formula & symmetry & system & method & remark & result & expt. \\
\hline
Ti2GeSi3 & C222 & applied [010]–[001] shear of +3.6% & MACE-MPA-0 (machine-learned potential) & - & ΔE vs. the undeformed cell 3.735 meV/atom; τ 2.216 GPa & - \\
Ag2PbPAs & P4mm & - & LDA & doubtful & electronic density of states near the Fermi level (within about 0.2 eV) 0.420 states/eV per atom & - \\
ferric oxide & R-3c & under biaxial strain of -4.5% in the (0001) plane & PBEsol & - & calculated energy gap 0.0 eV & unstrained Fe2O3 (phase not stated): band gap 2.2 eV (bulk) \\
ZrSi7C8 & P3m1 & - & PBEsol & doubtful & mean high-frequency relative permittivity 9.452; zero-frequency electronic refractive index (directional average) 3.074 & - \\
Ni6Ge2P & P-62m & - & LDA & - & electronic density of states near the Fermi level (within about 0.2 eV) 0.214 states/eV per atom & - \\
NaCuGaS3 & Imm2 & - & MACE-MPA-0 (machine-learned potential) & without LO-TO splitting & highest optical phonon frequency at Γ 359 cm^-1 & - \\
GeSiO4 & F-43m & with the lattice vectors of SnSiO4 & SCAN & doubtful & direction-averaged hole mass m_h (harmonic mean) 1.854 m₀ & - \\
cubic strontium titanate & - & uniaxial strain ∥ [001]: -0.5% & rigid-ion Morse (force field) & without LO-TO splitting & highest optical phonon frequency at Γ 696 cm^-1 & unstrained SrTiO3 (cubic perovskite, Pm-3m): highest zone-centre phonon 546.1 cm⁻¹ (single crystal, 300 K, FTIR reflectivity) \\
HfBrCl & P4/nmm & - & HSE06 & - & calculated energy gap 0.0 eV & - \\
Ge2Bi2Te5 & Cm & under biaxial strain of +1.6% in the (001) plane, other dimensions fixed & PBE & - & ΔE vs. the undeformed cell 3.780 meV/atom; average in-plane stress (tensile positive) 1.172 GPa & - \\
Ge2SSe & Amm2 & - & rVV10 & - & ΔH_f -0.3 eV/atom & - \\
LaIr3 & R-3m & uniaxial strain ∥ [1-100]: +1% & r2SCAN & - & lattice parameter c 26.58 Å; calculated density 15.95 g/cm³ & unstrained LaIr3 (rhombohedral PuNi3 type, R-3m): a = 5.32, c = 26.34 Å (hexagonal setting, diffraction) \\
Li2MgZrO4 & I-4m2 & uniaxial strain ∥ [001]: +0.8% & PBEsol & without LO-TO splitting & highest optical phonon frequency at Γ 535 cm^-1 & - \\
MoReS4 & - & sheet, strained +0.8% along both in-plane axes & WC & - & WF 4.5 eV & - \\
GeSi5 & Pmma & - & HSE06@PBE & - & calculated min. direct gap 1.271 eV & - \\
ruthenium & - & under biaxial strain of -2.4% in the (10-10) plane & EAM (force field) & without LO-TO splitting & highest optical phonon frequency at Γ 285 cm^-1 & - \\
CdS & P63mc & at 1.5 GPa & HSE06@PBE & - & calculated min. direct gap 2.010 eV & CdS (zincblende, F-43m) at ambient pressure: band gap 2.4 eV (300 K, direct) \\
AlB5N6 & P-6m2 & - & PBE+D3(BJ) & - & a-axis lattice constant 2.644 Å; lattice parameter c 19.51 Å; calculated density 2.320 g/cm³; nearest-neighbor distance averaged over all atoms 1.526 Å & - \\
Zn3S2Te & P3m1 & - & r2SCAN & - & direction-averaged hole mass m_h (harmonic mean) 0.292 m₀ & - \\
rutile germanium dioxide & P42/mnm & under biaxial strain of -1.2% in the (001) plane & rigid-ion Morse (force field) & - & ΔE vs. the undeformed cell 4.422 meV/atom; average in-plane stress (tensile positive) -6.435 GPa & - \\
wurtzite ZnO & P63mc & +1.6% uniaxial strain along [1-100] & MACE-MPA-0 (machine-learned potential) & - & volume 12 Å^3/atom & unstrained ZnO (P63mc): volume 11.80 Å³/atom (diffraction) \\
CrCoSn2 & P2/m & - & MACE-MPA-0 (machine-learned potential) & - & ΔH_f 0.1 eV/atom & - \\
SrHgPBr & Pmm2 & - & PBE+D3(BJ) & - & longest Br bond length in the first coordination shell 3.188 Å & - \\
HfMoN2 & P4/mmm & with the lattice vectors of TiMoN2 & PBE & - & nearest-neighbor distance averaged over all atoms 2.143 Å; Hf-site bond length averaged over the 6 nearest neighbours 2.147 Å & - \\
bismuth nickelate & R3c & - & PBE & - & ΔH_f -0.9 eV/atom & - \\
ScPt3 & Pm-3m & on the lattice of ScGa3 & MACE-MPA-0 (machine-learned potential) & without LO-TO splitting & highest optical phonon frequency at Γ 169 cm^-1 & - \\
tin carbide & R3m & under biaxial strain of +1.5% in the (0001) plane & vdW-DF-cx & doubtful: it includes the strain energy of another functional's geometry & ΔE vs. the undeformed cell 11.48 meV/atom & - \\
Li2MnCo3O8 & R3m & - & PBE+U & - & electronic density of states near the Fermi level (within about 0.4 eV) 0.505 states/eV per atom; spin polarization ratio near the Fermi energy 32.06 %; maximum site-projected spin moment 3.798 μB & - \\
wurtzite SiGe & - & - & SCAN & - & volume 21 Å^3/atom & - \\
TaNb2C3 & P-3m1 & - & MACE-MPA-0 (machine-learned potential) & - & bulk modulus B_0 349 GPa & - \\
Hf2WMoN4 & C2/m & - & MS2 & - & electronic density of states near the Fermi level (within about 0.2 eV) 0.241 states/eV per atom & - \\
indium monosulfide & R3m & - & LDA & - & volume 25 Å^3/atom & InS (Pnnm): volume 23.29 Å³/atom (diffraction) \\